First-principles data

LDA run on SnPbZrTiO6 (space group Pmm2, No. 25) finished: hole mass (harmonic mean over directions) = 0.483 m_e
HSE06@PBE run on cristobalite-type germanium oxide (001) surface (space group P4_12_12, No. 92), 7.3 Å film finished: ionization potential = 9.52 eV
PBE run on In (indium), (001) thin film, about 13 Å thick finished: lattice constant a = 3.815 Å, mean distance to the nearest neighbour = 3.284 Å, height between the outermost atoms = 11.31 Å
PET-OMAD-S (machine-learned potential) run on GaAlN2 (space group Pmn2_1, No. 31) finished: bulk modulus = 189 GPa
rSCAN run on GaAl2PAs2 (100) surface (space group I-4m2, No. 119), 8.0 Å film finished: electron affinity = 4.20 eV
PBE run on In2Al4As3P3 (space group P3m1, No. 156) (remark: doubtful) finished: electron effective mass = 0.42 m_e
PBE+D3(BJ) run on SnGeSb4Te8 (space group Cm, No. 8), 2D sheet, 1 layer (remark: doubtful) finished: ionization potential = 4.95 eV
HSEsol run on CdHgSSe (space group R3m), (11-20) surface, 4.2 Å film finished: electron affinity = 3.82 eV
PBEsol run on LaCuOSe (lanthanum copper oxyselenide) (space group P4/nmm, No. 129) finished: calculated band gap = 1.45 eV [measured: band gap = 2.82 eV]
PBEsol+D3 run on Cs2O (cesium monoxide) (space group Pnnm, No. 58), (001) facet, 4.2 Å film finished: ionization potential = 0.85 eV
PBE+D3 run on KRbAu2 (110) surface (space group Fm-3m, No. 225), 5.8 Å film finished: surface energy = 0.40 J/m2
HSE06@PBE run on InGaAl2N4 (space group P222_1, No. 17), neutral antisite Ga on the Al sublattice (GaAl) (site 2 of 2), 32-atom cell finished: calculated widest gap near the Fermi level = 2.887 eV, calculated gap between filled and empty levels = 2.887 eV
PBEsol run on CoFe (001) surface (space group P2/c, No. 13), 5.7 Å film finished: density of states within about 0.2 eV of the Fermi level = 1.084 states/eV per atom, spin polarisation near the Fermi level = -66.51 %, largest spin moment on one atom = 2.763 μB
PBEsol run on PtPd4 (space group R-3m, No. 166), neutral vacant Pd site (VPd) (next to 12 Pd), 35-atom cell (remark: doubtful) finished: density of states within about 0.4 eV of the Fermi level = 1.569 states/eV per atom
PBEsol run on orthorhombic LaTiO3 (space group Pnma) finished: volume = 12.1 Å³/atom [measured: volume = 12.52 Å³/atom (diffraction)]
LDA run on epsilon-indium monoselenide, 2D sheet, 2 layers finished: ionization potential = 5.85 eV
PET-OMat-S (machine-learned potential) run on Lu2Pd2In (space group P4/mbm, No. 127) finished: volume = 21.2 Å³/atom
HSE06 run on Sr2NF (strontium nitride fluoride), (11-20) thin film, about 8 Å thick ({110} on the underlying cubic axes) finished: calculated smallest direct gap = 1.220 eV
TPSS run on InAl2Ga3N6 (space group Pm, No. 6) finished: volume = 11.9 Å³/atom
LDA run on CdCl2-type cadmium(II) bromide, 2D sheet, 1 layer finished: calculated band gap = 3.10 eV [measured: bulk CdBr2 (R-3m): optical gap = 4.96 eV (lowest exciton absorption band)]
MACE-MPA-0 (machine-learned potential) run on NbCoPtSi2 (space group I-4m2, No. 119) finished: volume = 13.7 Å³/atom
LDA run on Pd2PtCo3O6, (100) thin film, about 13 Å thick (on the ordered crystal's own axes) finished: work function = 5.72 eV
revPBE run on Al3InN4 (space group Pm-3m, No. 221), N-site C (CN) (next to 6 Al), 12.5% C (remark: doubtful: the moment doesn't fit the electron count, so bands are partly filled on this k-mesh) finished: net spin moment of the cell = 0.727 μB, largest spin moment on one atom = 0.083 μB
r²SCAN run on hexagonal tungsten disilicide (space group P6_222, No. 180) finished: formation energy = -0.23 eV/atom [measured: WSi2 (I4/mmm): formation enthalpy = -0.323 eV/atom (298 K)]
HSE06@PBE run on AlAs (space group Pa-3), (001) surface, 10.4 Å film finished: electron affinity = 3.85 eV [measured: AlAs (zincblende, F-43m): electron affinity = 3.5 eV (298 K)]
PBEsol run on Hg2Zn3S5, (11-20) film, about 8 Å thick (on the ordered crystal's own axes) finished: ionization potential = 5.89 eV
PBE run on PtGe4 (101) surface (space group P4/nbm, No. 125), 7.6 Å film finished: calculated band gap = 0.00 eV
PBEsol run on sulfohalite (Na6S2O8FCl), Na-site Sr (SrNa), 1 in 12 (remark: doubtful) finished: net spin moment of the cell = 0.222 μB, largest spin moment on one atom = 0.003 μB
HSE06@PBE run on zinc-blende AlP (space group F-43m) finished: calculated smallest direct gap = 3.942 eV [measured: smallest direct gap = 3.6 eV (298 K)]
LDA (VWN) run on YAlO3 (yttrium orthoaluminate) (space group R-3c, No. 167), Y-site Ba (BaY), 25% Ba finished: net spin moment of the cell = 0.985 μB, largest spin moment on one atom = 0.198 μB
PBE+D3 run on SiSe2 (space group I-42d), (110) surface, 6.0 Å film finished: calculated band gap = 1.80 eV [measured: bulk SiSe2 (phase not stated): band gap = 2.4 eV]
vdW-DF-cx run on LaOI (lanthanum oxyiodide) (space group P4/nmm, No. 129) finished: volume = 25.6 Å³/atom [measured: volume = 26.12 Å³/atom (diffraction)]